First-principles data

MACE-MPA-0 (machine-learned potential) gives Rb2Pd3Te4 [Fddd] (+3% uniaxial strain along [100], other dimensions held) an elastic strain energy of 2.586 meV/atom and an applied uniaxial stress (σ > 0 for tension) of 0.868 GPa.
GGA-PBE predicts that RbLaIrO4 [I4mm] has an E_form of -1.7 eV/atom.
When unstrained ZrV2 (Fd-3m) is measured, the band gap is 0 eV (a metal, no gap). GGA-PBE gives C15 ZrV2 (on the lattice of ZrMo2) a calculated energy band gap of 0.0 eV.
In the lab, Ag2Te (P21/c) shows a volume of 22.56 Å³/atom (297 K, diffraction). r²SCAN+rVV10 gives Ag2Te [Cmce] an atomic volume of 23 Å³/atom.
HSE gives a 2D form of tungsten diselenide (WSe2) an ionization potential (IP) of 5.5 eV.
MACE-MPA-0 (machine-learned potential) gives ordered Si0.75Sn0.25 [P-4m2] (-1.6% biaxial strain in the (001) plane) (remark: without LO-TO splitting) a highest optical phonon frequency at Γ of 407 cm-1.
In experiments on unstrained InTe (tetragonal, I4/mcm), the density is 6.29 g/cm³. PBE+D3(BJ) predicts that indium monotelluride (InTe) [P-6m2] (+1.5% biaxial strain in the (0001) plane) has an a-axis lattice constant of 4.374 Å, a c-axis lattice parameter of 17.07 Å, a density ρ of 5.694 g/cc, a mean nearest-neighbour distance of 2.824 Å, a distance from tellurium to the closest atom in its first coordination shell of 2.864 Å and a longest center-to-vertex distance in the Te coordination polyhedron of 2.867 Å.
GGA-PBE gives ordered Sn1.5Ge0.5SiN4 [Pm] (-0.75% uniaxial strain along [010]) an a-axis lattice constant of 8.328 Å, a b of 3.180 Å, a c-axis lattice parameter of 8.361 Å, a density ρ of 5.146 g/cc, a mean nearest-neighbour distance of 1.853 Å and a distance from nitrogen to the closest atom in its first coordination shell of 1.733 Å.
MACE-MPA-0 (machine-learned potential) gives NbV3O8 [Cmmm] an incompressibility of 194 GPa.
LDA gives LiCrS2 [P-3m1] (remark: not the ground state) a net spin moment of 0.7 μB per atom.
B3LYP predicts that InGa2P3 [P3m1] has a calculated energy band gap of 2.1 eV.
rSCAN predicts that rutile niobium dioxide (at 4 GPa) has an electronic DOS in a window of about ±0.2 eV centered on the Fermi energy of 0.461 states/eV per atom.
GGA-PBE predicts that YNiGa3 [Pnma] has a net spin moment of 0.0 μB per atom.
r²SCAN gives niobium(V) oxide (Nb2O5) [P2/m] (-3% uniaxial strain along [010]) a harmonic average of the effective mass of holes over crystal directions of 1.739 m₀ and an applied uniaxial stress (σ > 0 for tension) of -9.588 GPa.
Experiment gives YInO3 (P63cm) a volume of 13.86 Å³/atom (diffraction). SevenNet-0 (machine-learned potential) predicts that YInO3 [R32] has an atomic volume of 14 Å³/atom.
GGA-PBEsol predicts that Au3Bi [Fm-3m] has a density ρ of 16.66 g/cc, a mean nearest-neighbour distance of 2.959 Å, an a-axis lattice constant of 6.833 Å and an average distance from the Au site to its 8 nearest neighbors of 2.959 Å.
GGA-PBE predicts that NbMnB2 [Amm2] (spins alternating (001) planes) has a net spin moment of 0.0 μB per atom.
rev-vdW-DF2 gives ordered Mo0.75W0.25S2 [Pmm2] (-1.6% biaxial strain in the (010) plane) a calculated direct gap Eg,dir of 1.304 eV.
GGA-PBE gives VRe3 [Cmmm] an atomic volume of 15 Å³/atom.
GGA-PBEsol gives ordered Ta0.5Nb0.5P [Pmm2] (+1% uniaxial strain along [100], other dimensions held) an electronic DOS in a window of about ±0.2 eV centered on the Fermi energy of 0.184 states/eV per atom, an elastic strain energy of 1.249 meV/atom and an applied uniaxial stress (σ > 0 for tension) of 2.900 GPa.
GGA-PBE predicts that LaSc2N3 [P-3m1] (on the lattice of YSc2N3) has a mean nearest-neighbour distance of 2.292 Å and an average distance from the La site to its 6 nearest neighbors of 2.482 Å.
LDA predicts that 24R-silicon carbide (+0.75% uniaxial strain along [0001]) has an average lateral strain of -0.069 %.
GGA-PBE predicts that TiNbN2 [P4/mmm] has an E_form of -1.3 eV/atom.
GGA-PBEsol gives Ba2PbGeF12 [C2/m] an atomic volume of 15 Å³/atom.
GGA-PBE gives FeBi2SnO6 [R3] a net spin moment of 0.4 μB per atom.
MS2 predicts that rock-salt LaN [Fm-3m] (remark: doubtful: the gap is so narrow that the bands may be crossed or inverted) has a calculated direct gap Eg,dir of 0.056 eV.
GGA-PBEsol predicts that Hg5S3Se2 [R3m] (+2% biaxial strain in the (0001) plane) has an a-axis lattice constant of 4.314 Å, a c-axis lattice parameter of 50.99 Å, a density ρ of 7.620 g/cc, a mean nearest-neighbour distance of 2.595 Å, a distance from selenium to the closest atom in its first coordination shell of 2.648 Å and a longest center-to-vertex distance in the Se coordination polyhedron of 2.677 Å.
AM05 gives NbWCo6 [P-6m2] (-1.2% biaxial strain in the (0001) plane) an electronic DOS in a window of about ±0.2 eV centered on the Fermi energy of 0.925 states/eV per atom.
In the lab, AgInTe2 (I-42d) shows a volume of 33.02 Å³/atom (diffraction). r²SCAN+D4 predicts that silver indium telluride (AgInTe2) [P-4m2] has an atomic volume of 34 Å³/atom.
GGA-PBEsol predicts that CoTl3 [P4_2/mnm] has a net spin moment of 0.2 μB per atom.
PBE+D3(BJ) predicts that GeBiSbSe4 [R3m] has an electronic DOS in a window of about ±0.2 eV centered on the Fermi energy of 0.391 states/eV per atom.
Experimentally, Si0.5Ge0.5 (diamond-type random alloy, Fd-3m) has a highest zone-centre phonon of 490 cm⁻¹ (film, 300 K, Raman scattering). GFN1-xTB (tight binding) gives zinc-blende Si0.5Ge0.5 [F-43m] (at 2 GPa) (remark: without LO-TO splitting) a highest optical phonon frequency at Γ of 348 cm-1.